{"formula": "GaInAsSb", "sg": "R3m", "case": "+3% uniaxial strain along [0001]", "xc": "DFT-LDA", "softest optical mode frequency at q = 0 (negative if unstable) [cm^-1]": 46.08}
{"formula": "In2SbI", "case": "sheet", "xc": "DFT (PBEsol)", "average distance from each atom to its closest neighbor [angstrom]": 2.953, "vertical height h between the lowest and highest atoms [angstrom]": 5.827, "cell length a [angstrom]": 4.560, "mean I-site bond distance (CN = 4) [angstrom]": 3.391}
{"formula": "Cu3Au-type NiPt3", "case": "-3.6% biaxial strain in the (110) plane, other dimensions held", "xc": "DFT (PBE)", "net magnetization [Bohr magnetons per atom]": 0.00}
{"formula": "SnGeSi4O12", "sg": "C2", "case": "-1.6% biaxial strain in the (001) plane", "xc": "RPBE", "remark": "doubtful: it includes the strain energy of another functional's geometry", "strain energy [meV/atom]": 3.782}
{"formula": "indium lead telluride InPbTe2", "sg": "P4/mmm", "xc": "DFT (PBEsol)", "density of states within about 0.2 eV of the Fermi energy [states/eV per atom]": 0.409, "avg. Fermi velocity vF [10⁵ m/s]": 5.660}
{"formula": "NaZnHI2", "sg": "Pmmm", "xc": "DFT (PBEsol)", "calculated density [g/cm³]": 4.807, "average distance from each atom to its closest neighbor [angstrom]": 2.557, "cell length a [angstrom]": 3.701, "length of lattice vector b [angstrom]": 4.025, "c lattice constant [angstrom]": 7.959, "mean I-site bond distance (CN = 2) [angstrom]": 2.866}
{"formula": "hafnium titanium vanadium silicide HfTi2VSi8", "sg": "Pm", "xc": "DFT (PBEsol)", "E_f [eV/atom]": -0.57}
{"formula": "Ga2Al2B3As7", "sg": "I-4m2", "case": "-2.4% uniaxial strain along [100]", "xc": "DFT (PBEsol)", "remark": "doubtful", "me* [m_0]": 0.62}
{"formula": "SnGeSi2O8", "sg": "Pm", "xc": "DFT (r2SCAN)", "volume per atom [Å3/atom]": 9.2}
{"formula": "hexagonal close-packed Mg", "case": "+3% biaxial strain in the (10-10) plane", "xc": "DFT (PBEsol)", "volume per atom [Å3/atom]": 23.2, "observed": "unstrained Mg (P63/mmc): volume 23.79 Å³/atom (diffraction)"}
{"formula": "Al5InTe3Se3", "case": "two-dimensional structure, +1% biaxial strain in its plane", "xc": "DFT (r2SCAN)", "average distance from each atom to its closest neighbor [angstrom]": 2.545, "vertical height h between the lowest and highest atoms [angstrom]": 5.188, "shortest Te–neighbor distance in the first coordination shell [angstrom]": 2.651, "distance from Te to its farthest first-shell neighbor [angstrom]": 2.694}
{"formula": "Ta-W compound TaW2", "sg": "Fmmm", "case": "+1.5% biaxial strain in the (001) plane", "xc": "DFT (PBEsol)", "volume per atom [Å3/atom]": 16.5}
{"formula": "MoSBr", "sg": "F-43m", "xc": "SevenNet-l3i5 (machine-learned potential)", "E_f [eV/atom]": -0.83}
{"formula": "Sn4S2TeSe", "sg": "Pm", "case": "at 1.5 GPa", "xc": "DFT (PBEsol)", "cell length a [angstrom]": 4.421, "length of lattice vector b [angstrom]": 4.095, "c lattice constant [angstrom]": 11.24, "calculated density [g/cm³]": 6.085, "average distance from each atom to its closest neighbor [angstrom]": 2.678, "shortest Se–neighbor distance in the first coordination shell [angstrom]": 2.774}
{"formula": "thallium indium bismuth fluoride Tl2InBiF6", "sg": "Fm-3m", "xc": "DFT (PBEsol)", "E_f [eV/atom]": -1.85}
{"formula": "PbTiCl3I3", "case": "two-dimensional structure, +1.6% biaxial strain in its plane", "xc": "HSEsol", "ionization energy [eV]": 7.11}
{"formula": "InGa2AlSb4", "sg": "Cm", "xc": "DFT (PBEsol)", "mean Sb-site bond distance (CN = 4) [angstrom]": 2.698}
{"formula": "HfVN2", "sg": "P-6m2", "xc": "DFT (PBE)", "E_f [eV/atom]": -1.24}
{"formula": "LiSbTi2S6", "sg": "R3", "case": "+1.5% uniaxial strain along [0001], other dimensions held", "xc": "DFT (PBE)", "calculated band-gap energy [eV]": 0.63}
{"formula": "Si2GeO6", "sg": "C2", "case": "+2.25% biaxial strain in the (001) plane", "xc": "DFT (PBEsol)", "cell length a [angstrom]": 8.853, "length of lattice vector b [angstrom]": 5.035, "c lattice constant [angstrom]": 5.475, "calculated density [g/cm³]": 3.059, "average distance from each atom to its closest neighbor [angstrom]": 1.650, "strain perpendicular to the (001) plane [%]": -0.854}
{"formula": "Ta2VN3", "sg": "P-6", "case": "-0.8% uniaxial strain along [1-100]", "xc": "DFT (PBEsol)", "volume per atom [Å3/atom]": 10.5}
{"formula": "chromium iodide CrI2", "sg": "P2_1", "case": "+1.5% biaxial strain in the (010) plane", "xc": "PBE+D3(BJ)", "net magnetization [Bohr magnetons per atom]": 0.00}
{"formula": "magnesium aluminum oxide MgAl2O4", "sg": "Imma", "xc": "DFT-LDA", "remark": "doubtful: it includes the strain energy of another functional's geometry", "E_f [eV/atom]": -3.37, "observed": "MgAl2O4 (Fd-3m): formation enthalpy -2299.1 kJ/mol (298.15 K, oxide melt solution calorimetry)"}
{"formula": "Pt6SbAs", "sg": "I4mm", "xc": "DFT (PBE)", "cell length a [angstrom]": 3.967, "c lattice constant [angstrom]": 17.07, "calculated density [g/cm³]": 16.91, "average distance from each atom to its closest neighbor [angstrom]": 2.716}
{"formula": "Hf2WSiO8", "sg": "Pm", "xc": "DFT (PBE)", "density of states within about 0.4 eV of the Fermi energy [states/eV per atom]": 0.230}
{"formula": "nickel silicide NiSi2", "sg": "Fm-3m", "case": "+3% uniaxial strain along [001], other dimensions held", "xc": "DFT (r2SCAN)", "softest optical mode frequency at q = 0 (negative if unstable) [cm^-1]": 294.2}
{"formula": "zirconium molybdenum aluminum nitride Zr3Mo2AlN6", "sg": "P3m1", "xc": "SevenNet-l3i5 (machine-learned potential)", "E_f [eV/atom]": -0.90}
{"formula": "indium aluminum nitride InAl3N4", "sg": "P3m1", "xc": "revPBE", "calculated band-gap energy [eV]": 1.60}
{"formula": "LaAu3SiAl", "sg": "P2/m", "xc": "DFT (PBE)", "mean Si-site bond distance (CN = 8) [angstrom]": 2.737}
{"formula": "barium strontium titanium oxide Ba2SrTi3O9", "sg": "Cm", "case": "+0.5% biaxial strain in the (001) plane", "xc": "rSCAN", "calculated Eg^dir [eV]": 2.784}
{"formula": "ZrSnS2Se2", "case": "two-dimensional structure, +2% biaxial strain in its plane", "xc": "DFT (PBEsol)", "ionization energy [eV]": 6.28}
{"formula": "rhombohedral KNbO3", "sg": "R3m", "case": "+1.6% biaxial strain in the (0001) plane", "xc": "PET-OMAD-S (machine-learned potential)", "volume per atom [Å3/atom]": 13.2, "observed": "unstrained KNbO3 (P4mm): volume 12.98 Å³/atom (diffraction)"}